1. Na5Tm4Si4O16F [I-4]: r2SCAN (remark: without LO-TO splitting) highest zone-center phonon 986 cm⁻¹
2. rhombohedral Cr2S3 [R-3]: r2SCAN (remark: without LO-TO splitting) highest zone-center phonon 364 cm⁻¹; vs lab value: highest zone-centre phonon 363.5 cm⁻¹ (powder, Raman)
3. Ba4Ti3O10 [I4/mmm]: r2SCAN (remark: has imaginary modes; without LO-TO splitting) highest zone-center phonon 643 cm⁻¹
4. Li3Al(BO3)2 [P-1]: r2SCAN (remark: without LO-TO splitting) highest zone-center phonon 1428 cm⁻¹
5. TaO(AsO4) [No. 85]: r2SCAN (remark: without LO-TO splitting) highest zone-center phonon 990 cm⁻¹
6. sigma-Nb2Al: r2SCAN (remark: without LO-TO splitting) highest zone-center phonon 395 cm⁻¹
7. scandium vanadium oxide (Sc7V9O24) [No. 1]: r2SCAN+U (remark: without LO-TO splitting) highest zone-center phonon 675 cm⁻¹
8. Mg2Sn2As3P [C2]: r2SCAN+rVV10 (remark: without LO-TO splitting) highest zone-center phonon 344 cm⁻¹